DFT results

TlTcO3 (space group #221) | r²SCAN, from the optical spectrum | plasma energy of the free electrons 3.18 eV
Th3N4 (space group R-3m) | HSE | volume 16.8 Å³ per atom [measured: volume = 16.96 Å³/atom (diffraction)]
Pb2CdI6 (space group #162) | HSE | density-of-states mass of the holes in HSE06 1.01 mₑ | least vertical distance from the holes' band to the next, near its edge, in HSE06 0.06 eV | assured density-of-states mass of the holes in HSE06 0.99 mₑ
Na4Au3Ga (space group #140) | r²SCAN, from the Fermi surface | mean plasma frequency 3.32 eV
CsSmCdSe3 (space group #63) | r²SCAN+rVV10 | volume 31.8 Å³ per atom [measured: volume = 31.66 Å³/atom (153 K, diffraction)]
Sc3BO6 (space group #62), (021)-oriented surface | r²SCAN | surface energy 1.37 J/m²
OsSbTe (space group #14) | HSE | calculated least direct gap 1.97 eV
Au2SnO3 (space group #19) | HSE | net magnetic moment 0.00 μB per atom
monoclinic double perovskite Sr2MnTeO6, (10-1)-oriented surface | r²SCAN (remark: perhaps lowered by a distortion) | surface energy 1.16 J/m²
LaCoNi4 (space group #65) | r²SCAN+DMFT at 600 K with a fixed double counting, paramagnetic, with an assumed rate for phonons (remark: with mostly assumed scattering) | paramagnet's Seebeck coefficient at 600 K by DMFT -12 μV/K
K2BaSnTe4 (space group #121) | HSE | calculated least direct gap 1.57 eV | calculated band gap with spin-orbit coupling 1.48 eV
LiMnPO4 (space group #62) | r²SCAN+U | highest zone-centre line's slope with pressure 3.98 cm⁻¹ per GPa | highest zone-centre line's Grüneisen parameter 0.32 | highest Raman-active line's slope with pressure 4.83 cm⁻¹ per GPa | least Grüneisen parameter of a zone-centre line above 50 cm⁻¹ 0.22 | bulk modulus under hydrostatic pressure 91 GPa | highest vibration at Γ, without the longitudinal shift 1130 cm⁻¹
Cu2CdIn2Se5 (space group #20), (011)-oriented surface | r²SCAN | ionization potential 5.16 eV
Y4NiAg (space group F-43m), (110) surface, no spin | r²SCAN | surface energy 1.19 J/m²
BaPd2Cd9 (space group #141) | r²SCAN, with independent particles | film's extinction coefficient k at 365 nm 2.75 | film's refractive index n at 365 nm 1.34
Gd2W4O15 (space group #14) | r²SCAN+U | lowest optical vibration 41 cm⁻¹